Calculated properties

At the DFT-PBEsol level, ThGeO$_{4}$ in I4$_{1}$/amd (under uniaxial strain of -3% in the [100] direction, other dimensions fixed) shows a minimum optical phonon frequency ω$_{min}$ at the Γ point (imaginary modes negative) of 55.69 cm^-1, a mean high-frequency relative permittivity of 4.046 and a n$_{avg}$ (long-wavelength limit, mean over directions) of 2.011. As measured, unstrained ThGeO4 (I41/amd) has a refractive index of 1.954 (at 589 nm, along c, polarizing microscope).

According to r2SCAN+D4, lanthanum oxide (La$_{2}$O$_{3}$) in P-3m1 (+2.4% (10-10) biaxial strain, out-of-plane dimension fixed) has a minimum optical phonon frequency ω$_{min}$ at the Γ point (imaginary modes negative) of 95.34 cm^-1.

According to PET-OMAD-S (machine-learned potential), potassium lanthanum titanium oxide (KLaTi$_{2}$O$_{6}$) in Amm2 (biaxial ε$_{∥}$ = +0.5%, (001) plane) has a minimum optical phonon frequency ω$_{min}$ at the Γ point (imaginary modes negative) of -74.10 cm^-1.

According to rigid-ion Morse (force field), barium strontium titanium oxide (BaSrTi$_{2}$O$_{6}$) in P4/mmm (uniaxially strained by -1.5% along [001]) has a minimum optical phonon frequency ω$_{min}$ at the Γ point (imaginary modes negative) of 118.5 cm^-1.

According to SevenNet-l3i5 (machine-learned potential), Co2Ir2GeSi3 in Pm has a minimum optical phonon frequency ω$_{min}$ at the Γ point (imaginary modes negative) of 79.24 cm^-1.

At the SevenNet-0 (machine-learned potential) level, Sn$_{2}$GePb in P3m1 shows a minimum optical phonon frequency ω$_{min}$ at the Γ point (imaginary modes negative) of 28.80 cm^-1.

At the PBE+D3(BJ) level, 2H-SnS$_{2}$ in P-3m1 (uniaxially strained by -1.2% along [1-100]) shows a minimum optical phonon frequency ω$_{min}$ at the Γ point (imaginary modes negative) of 199.5 cm^-1 and a mean high-frequency relative permittivity of 8.056. Experimentally, unstrained SnS2 (P-3m1) has an electronic permittivity of 7.6 (in the basal plane, infrared reflectivity).

At the r2SCAN+D3(BJ) level, WMoS2Se2 in P-6m2 (+1% biaxial strain in the (0001) plane, other dimensions held) shows a minimum optical phonon frequency ω$_{min}$ at the Γ point (imaginary modes negative) of 27.15 cm^-1.

At the SevenNet-0 (machine-learned potential) level, lead hafnium titanium oxide (Pb$_{2}$HfTiO$_{6}$) in P4/mmm (at a pressure of 5 GPa) shows a minimum optical phonon frequency ω$_{min}$ at the Γ point (imaginary modes negative) of -186.7 cm^-1.

According to DFT-r2SCAN, cobalt zirconium phosphide (CoZrP$_{2}$) in P4/nmm has a minimum optical phonon frequency ω$_{min}$ at the Γ point (imaginary modes negative) of 94.31 cm^-1.

At the SevenNet-0+D3(BJ) (machine-learned potential) level, Mg2AsBr in R3m shows a minimum optical phonon frequency ω$_{min}$ at the Γ point (imaginary modes negative) of -27.98 cm^-1.

At the DFT-PBE level, K3AgCr2O8 in P-3m1 shows a minimum optical phonon frequency ω$_{min}$ at the Γ point (imaginary modes negative) of 14.16 cm^-1, a mean high-frequency relative permittivity of 3.568, a n$_{avg}$ (long-wavelength limit, mean over directions) of 1.889 and a double refraction (n$_{e}$ − n$_{o}$) of -0.075.

According to PET-OMat-S (machine-learned potential), GeVCSn in P-4m2 has a minimum optical phonon frequency ω$_{min}$ at the Γ point (imaginary modes negative) of 34.36 cm^-1.

According to MACE-MPA-0 (machine-learned potential), calcium nickel tungsten oxide (Ca$_{2}$NiWO$_{6}$) in I4/m has a minimum optical phonon frequency ω$_{min}$ at the Γ point (imaginary modes negative) of -141.2 cm^-1.

At the DFT-PBE level, Ca$_{3}$Ag$_{3}$P$_{2}$Sb in P-6 (in the unit cell of Ca$_{3}$Ag$_{3}$P$_{2}$As) shows a minimum optical phonon frequency ω$_{min}$ at the Γ point (imaginary modes negative) of 69.90 cm^-1.

According to PET-OMat-S (machine-learned potential), HfVS4 in P-4m2 has a minimum optical phonon frequency ω$_{min}$ at the Γ point (imaginary modes negative) of -93.86 cm^-1.

According to SevenNet-l3i5 (machine-learned potential), nickel manganese vanadium oxide (NiMnV$_{2}$O$_{7}$) in C2 has a minimum optical phonon frequency ω$_{min}$ at the Γ point (imaginary modes negative) of 89.80 cm^-1.

At the PET-OMat-S (machine-learned potential) level, RuPb2TaO6 in Fm-3m shows a minimum optical phonon frequency ω$_{min}$ at the Γ point (imaginary modes negative) of -97.66 cm^-1.

According to PET-OMat-S (machine-learned potential), cadmium mercury zinc telluride (CdHgZnTe$_{3}$) in Imm2 has a minimum optical phonon frequency ω$_{min}$ at the Γ point (imaginary modes negative) of 26.51 cm^-1.

At the DFT-r2SCAN level, Ga2AlSbAs2 in P3m1 shows a minimum optical phonon frequency ω$_{min}$ at the Γ point (imaginary modes negative) of 51.86 cm^-1.

According to DFT-PBE, Tl$_{3}$AsSe$_{2}$S in Cm (uniaxially strained by +0.8% along [001]) has a minimum optical phonon frequency ω$_{min}$ at the Γ point (imaginary modes negative) of 23.59 cm^-1.

According to DFT-PBEsol, double perovskite Rb$_{2}$AgSbCl$_{6}$ has a minimum optical phonon frequency ω$_{min}$ at the Γ point (imaginary modes negative) of -47.41 cm^-1, a mean high-frequency relative permittivity of 4.743, a n$_{avg}$ (long-wavelength limit, mean over directions) of 2.178 and a double refraction (n$_{e}$ − n$_{o}$) of 0.000.

At the DFT-PBEsol level, magnesium zinc oxide (Mg$_{2}$ZnO$_{3}$) in P-3m1 shows a minimum optical phonon frequency ω$_{min}$ at the Γ point (imaginary modes negative) of 137.9 cm^-1, a mean high-frequency relative permittivity of 3.796, a n$_{avg}$ (long-wavelength limit, mean over directions) of 1.948 and a double refraction (n$_{e}$ − n$_{o}$) of -0.021.

At the PET-OMat-S (machine-learned potential) level, CoCu2Ni in Cmmm shows a minimum optical phonon frequency ω$_{min}$ at the Γ point (imaginary modes negative) of 110.9 cm^-1.

At the DFT-PBE level, ordered Mg$_{0.75}$Zn$_{0.25}$Se in Cmmm (remark: doubtful) shows a minimum optical phonon frequency ω$_{min}$ at the Γ point (imaginary modes negative) of -80.85 cm^-1.

At the Stillinger-Weber (force field) level, Hg2Zn3S2Se3 in R3m shows a minimum optical phonon frequency ω$_{min}$ at the Γ point (imaginary modes negative) of 35.74 cm^-1.

At the DFT-r2SCAN level, NbSiC$_{2}$ in P6$_{3}$mc shows a minimum optical phonon frequency ω$_{min}$ at the Γ point (imaginary modes negative) of 76.22 cm^-1.

According to DFT-PBEsol, indium tin telluride (InSnTe$_{2}$) in P4/mmm (biaxial ε$_{∥}$ = -1%, (001) plane) has a minimum optical phonon frequency ω$_{min}$ at the Γ point (imaginary modes negative) of 31.56 cm^-1.

According to PET-OMat-S+D3(BJ) (machine-learned potential), InAlAsSb in P3m1 (under uniaxial strain of +1% in the [11-20] direction, other dimensions fixed) has a minimum optical phonon frequency ω$_{min}$ at the Γ point (imaginary modes negative) of 35.87 cm^-1.

At the DFT-PBE level, lithium copper bromide (LiCuBr$_{2}$) in P4/mmm shows a minimum optical phonon frequency ω$_{min}$ at the Γ point (imaginary modes negative) of -39.82 cm^-1.

According to DFT-PBEsol, B2 ScRu (+3% (111) biaxial strain, out-of-plane dimension fixed) has a minimum optical phonon frequency ω$_{min}$ at the Γ point (imaginary modes negative) of 193.9 cm^-1.

At the DFT-PBEsol level, Li$_{2}$HgPb intermetallic in P6$_{3}$/mmc (remark: doubtful: differences from other cells or methods may come from unequal k-meshes, smearings or other settings) shows a minimum optical phonon frequency ω$_{min}$ at the Γ point (imaginary modes negative) of -47.35 cm^-1.